Calculated properties

WMo2S2Se4, neutral Mo vacancy (next to 6 Se) in a sheet, 27-atom cell by DFT (LDA) (remark: doubtful: the moment doesn't fit the electron count, so bands are partly filled on this k-mesh) → net spin moment of the cell 1.156 μB, largest spin moment on one atom 0.154 μB
Co8Mo3Nb (P-4m2, tetragonal) by MACE-MPA-0 (machine-learned potential) → bulk modulus 206 GPa
Au2SrO4 (I41/a, tetragonal) by DFT-PBEsol → volume 13.8 Å³/atom; vs experimental value: volume 13.88 Å³/atom (diffraction)
SnSSe (I41md), neutral Se interstitial, 24-atom cell by DFT-PBEsol → calculated gap between filled and empty levels 0.000 eV
Ga2TeSe (R3m, rhombohedral), 2D sheet, 3 layers by PBE+D3(BJ) (remark: doubtful) → ionization energy 4.51 eV
BiSbSeTe2 (C2/m, monoclinic), 2D sheet, 1 layer by PBE+D3(BJ) → calculated smallest direct gap 1.109 eV
Ga3InN4 (P3m1, trigonal), Ge replacing Ga (site 2 of 3), 16.7% Ge by PBEsol+D3(BJ) → calculated gap between filled and empty levels 0.000 eV
CaBaF2Cl2 (Imma, orthorhombic) by DFT-PBE → formation energy -3.21 eV/atom
fcc Pt by PW91 → bulk modulus 247 GPa; vs experimental value: bulk modulus 278.3 GPa (298 K, isothermal)
Cu3AgPt (R3m, rhombohedral), (11-20) surface plane, 6.8 Å film by DFT (r2SCAN) (remark: doubtful) → density of states within about 0.2 eV of the Fermi level 0.439 states/eV per atom
GaInAl2Se4, 2D sheet by hybrid DFT (HSE06) (remark: doubtful: it includes the strain energy of another functional's geometry) → energy of mixing from In3GaSe4 and Al3GaSe4 as such sheets -8.431 meV/atom
AlCu2Ni (F-43m, cubic), neutral missing Cu atom (next to 4 Cu and 4 Ni), 32-atom cell by DFT-PBEsol → density of states within about 0.4 eV of the Fermi level 0.428 states/eV per atom
NaCl-type YbS, (001) surface plane, 17.0 Å film by PET-OMat-S (machine-learned potential) → surface energy 0.41 J/m2
Ca4GeN4 (P21/c), Al substituting for Ge, 1 in 4 by MACE-MPA-0 (machine-learned potential) → substitution energy -1.23 eV
TiGeSi (P21/c, monoclinic), (010) surface plane, 7.3 Å film by DFT-PBEsol → calculated band gap 0.00 eV
Al5PAs4 (Cm, monoclinic), (010) surface plane, 6.0 Å film by HSE06@PBE → ionization energy 5.82 eV
Zn4Cd6S6TeSe3 (P1, triclinic) by PET-OMAD-S (machine-learned potential) → volume 24.1 Å³/atom
SrTe, slab cut parallel to the (001) plane, about 13 Å thick by DFT (r2SCAN) → ionization energy 4.74 eV
beta-Sn3N4 by HSE06@PBE → calculated smallest direct gap 1.360 eV; vs experimental value: Sn3N4 (γ, spinel, Fd-3m): band gap 1.55 eV
Ga2B2N2SbAs (Pm, monoclinic) by MACE-MPA-0 (machine-learned potential) → shear modulus (Hill average) 37.54 GPa, Young's modulus (Hill average) 98.04 GPa, highest zone-centre vibration of the computed cell 627.3 cm⁻¹, energy of mixing from GaBNAs and GaBNSb in the Pmn21 structure 11.97 meV/atom, Poisson's ratio (Hill average) 0.306, longitudinal speed of sound in a polycrystal 4.894 km/s
MoHfC (P3m1, trigonal), (11-20) surface plane, 6.3 Å film by DFT-PBE → surface energy 2.71 J/m2
InAlO3 (R3c), (11-20) surface, 5.2 Å film by DFT (r2SCAN) → ionization energy 6.62 eV
H16As3PF4 (Cm, monoclinic) by SevenNet-l3i5+D3(BJ) (machine-learned potential) → energy of mixing from H4PF and H4AsF in the P63mc structure 0.170 meV/atom
hcp Ni (P63/mmc, hexagonal), (0001) surface plane, 22.1 Å film by DFT-PBEsol → net magnetic moment 0.67 μB/atom
ZnHgCdTe3 (P3m1, trigonal), Ga replacing Cd, 1 in 4 by DFT (r2SCAN) (remark: doubtful: the moment doesn't fit the electron count, so bands are partly filled on this k-mesh) → net spin moment of the cell 0.754 μB, largest spin moment on one atom 0.139 μB
Sn2Zr2SrBa3O12 (I4mm, tetragonal) by DFT-PBE (remark: doubtful: it includes the strain energy of another functional's geometry) → energy of mixing from Ba2ZrSnO6 and Sr2ZrSnO6 in the P4/mmm structure 0.782 meV/atom
WTa (Cmmm, orthorhombic), (010) surface plane, 9.3 Å film by DFT-PBEsol → work function 4.84 eV
Al2PAs (Pmn21, orthorhombic), (100) surface plane, 3.9 Å film by DFT-PBEsol → surface energy 0.73 J/m2
SrCl2 (Pnnm), (100) surface, 9.9 Å film by DFT (r2SCAN) → mean distance to the nearest neighbour 2.847 Å, distance between the film's outermost nuclei 8.780 Å, shortest distance between two atoms 2.813 Å
WHfO4 (P4/mmm, tetragonal), (101) surface plane, 8.7 Å film by DFT-PBE → calculated band gap 0.00 eV
BiLiCl2Br2 (Cmmm, orthorhombic), 2D sheet, 5 layers by PBE0@PBE → calculated band gap 4.16 eV
ThB6 (Pm-3m), La substituting for Th, 1 in 4 by DFT (r2SCAN) (remark: doubtful: the k-mesh, or the interpolation on it, may be too coarse) → density of states within about 0.4 eV of the Fermi level 0.219 states/eV per atom